Within PBEsol+D3(BJ), Li2PbS3 (Imm2) is found to have a theoretical minimum direct energy gap of 0.970 eV.
Within DFT-HSE06, HgCd3STe3 (P3m1) (lattice parameters set to HgZn3STe3 values) is found to have a theoretical minimum direct energy gap of 0.787 eV.
Zn4SbPN6 (Cm) was studied in DD-r²SCANH, where its theoretical minimum direct energy gap equals 3.267 eV.
Within HISS, Sr2AuBiO6 (C2/m) ((010) biaxial strain, ε_∥ = +1.6%, ε_⊥ = 0) is found to have a theoretical minimum direct energy gap of 3.523 eV.
GaAl2B2As5 (R3m) was studied in DFT-HSE06, where its theoretical minimum direct energy gap equals 0.996 eV.
tin telluride (R3m) was studied in DFT-r2SCAN, where its theoretical minimum direct energy gap equals 0.402 eV. Experiment gives SnTe (NaCl type, Fm-3m) a band gap of 0.18 eV (at L).
Within DSH, LiAg2Sc3O6 (C2/m) is found to have a theoretical minimum direct energy gap of 4.908 eV.
Within DFT (LDA), Y2TeSeF2 (C2/m) (biaxial ε_∥ = +1%, (010) plane) is found to have a theoretical minimum direct energy gap of 0.746 eV.
rock-salt magnesium selenide (uniaxial [111] strain of -3%, laterally clamped) was studied in RS-DDH, where its theoretical minimum direct energy gap equals 3.612 eV. Experimentally, unstrained MgSe (zincblende, F-43m) has a band gap of 4.0 eV.
GaAl2Sb3 (P3m1) was studied in evGW0@r²SCAN, where its theoretical minimum direct energy gap equals 1.373 eV.
Within DFT-HSE06, NaScIn2Cl6 (R3) is found to have a theoretical minimum direct energy gap of 4.315 eV, a shear modulus (VRH average) of 5.91 GPa, an isotropic Young's modulus in the Voigt–Reuss–Hill (VRH) scheme of 15.79 GPa, an elastic stiffness constant C11 of 27.97 GPa, an elastic stiffness constant C12 of 18.26 GPa and an elastic stiffness constant C13 of 10.89 GPa.
MgZnO2 (P4/mmm) (under 15 GPa pressure) was studied in DFT-HSE06, where its theoretical minimum direct energy gap equals 5.266 eV. As measured, MgZnO2 (alloy, P63mc) has a band gap of 4.5 eV (film).
Within DFT-HSE06, Ba3OSe2 (P-3m1) (on the lattice of Ba3OS2) is found to have a theoretical minimum direct energy gap of 2.851 eV.
Within mBJ, β-silicon nitride (uniaxial [0001] strain of +2%, laterally clamped) is found to have a theoretical minimum direct energy gap of 5.630 eV. Experimentally, unstrained Si3N4 (γ, spinel, Fd-3m) has a band gap of 5.05 eV (direct).
Ca2Hf3O8 (C2/m) (+2.25% [100]/[010] shear strain) was studied in TPSSh, where its theoretical minimum direct energy gap equals 5.409 eV.
BeZnCd4S6 (Cm) was studied in AM05, where its theoretical minimum direct energy gap equals 1.610 eV.
Within optPBE-vdW, Mo4S7Se (Cm) is found to have a theoretical minimum direct energy gap of 1.364 eV.
Within r²SCAN-L, CdInAsS (R3m) (uniaxial [0001] strain of +1.5%, laterally clamped) is found to have a theoretical minimum direct energy gap of 0.245 eV.
Within DFT (LDA), CaPbO3 (R-3) (on the lattice of CaSnO3) is found to have a theoretical minimum direct energy gap of 2.284 eV.
Within DFT-HSE06, Sr2HfSe4 (I4/mmm) (on the lattice of Ba2HfSe4) is found to have a theoretical minimum direct energy gap of 1.424 eV.
Within DFT-r2SCAN, CuPF6 (Fm-3m) is found to have a theoretical minimum direct energy gap of 1.448 eV.
Within MS0, SrCaHf2O6 (Imm2) is found to have a theoretical minimum direct energy gap of 4.680 eV.
Within DFT-HSE06, MgZnHfTiN4 (P2/m) (biaxial ε_∥ = +1.2%, (001) plane) is found to have a theoretical minimum direct energy gap of 1.864 eV.
silver indium telluride (I-42d) was studied in AM05, where its theoretical minimum direct energy gap equals 0.155 eV. Experiment gives it a smallest direct gap of 1.12 eV (300 K, absorption).